Computed values

crystal	symmetry	case	lab value	theory	remark	result
ordered MnSi0.75Ge0.25	R3, no. 146	-	-	SevenNet-0 (machine-learned potential)	-	Hill shear modulus 58.81 GPa; E_VRH 156.0 GPa; stiffness matrix element C11 238.8 GPa; stiffness matrix element C12 120.3 GPa; stiffness matrix element C13 106.6 GPa; stiffness matrix element C33 210.1 GPa
aluminium oxide	R-3, no. 148	neutral hydrogen in an interstitial position (H_i), O-rich case, periodic cell with 70 atoms	-	PBE	doubtful: it includes the strain energy of another functional's geometry	formation energy 4.42 eV
ordered Sn0.5Ge0.25Si0.25	R3m, no. 160	-	-	PBEsol	doubtful: it includes the strain energy of another functional's geometry	formation energy 0.09 eV/atom
silicon	-	-	smallest direct gap = 3.3 eV (diamond, 300 K)	PBE	-	calculated smallest valence-to-conduction band gap at the same k-point 2.557 eV
wolframite-type scandium tantalate	P2/c, no. 13	-	-	RPBE	-	average volume per atom 12.2 Å³ per atom
HfNbTa4Si12	I222, no. 23	-	-	r²SCAN	-	D(E) averaged from about 0.4 eV below to about 0.4 eV above EF 0.265 states/eV per atom; mixing energy relative to HfTa2Si6 and NbTa2Si6 in the C222 structure 0.808 meV per atom
ordered GeS0.5Se0.5	Pmc21, no. 26	two-dimensional crystal, thickness of 3 layers	bulk GeS0.5Se0.5 (alloy, Pnma): band gap = 1.38 eV (polarised absorption and photoreflectance)	LDA	-	calculated bandgap energy 1.06 eV
Pd4SiGe3	Pm	-	-	PBEsol	-	D(E) averaged from about 0.4 eV below to about 0.4 eV above EF 0.276 states/eV per atom; mixing energy relative to PdSi and PdGe in the Pnma structure 3.883 meV per atom
SiGeN2O	P21, no. 4	-	-	LAK	doubtful: it includes the strain energy of another functional's geometry	mixing energy relative to Si2N2O and Ge2N2O in the Cmc21 structure 4.284 meV per atom
GaAlAsP	Cm	-	-	r²SCAN	-	calculated bandgap energy 1.80 eV
ordered CsGeBr1.5I1.5	Cm, no. 8	neutral bromine vacancy (V_Br) (next to 1 Ge), supercell of 30 atoms	-	r2SCAN+D3(BJ)	doubtful: the moment doesn't fit the electron count, so bands are partly filled on this k-mesh	calculated maximum gap around the Fermi energy 0.298 eV; calculated gap between the highest occupied and lowest unoccupied levels 0.000 eV
stannic oxide	Pbca, no. 61	(0 1 0) face, 14.5 Å thick film	-	MACE-MPA-0 (machine-learned potential)	-	surface formation energy 1.20 J/m2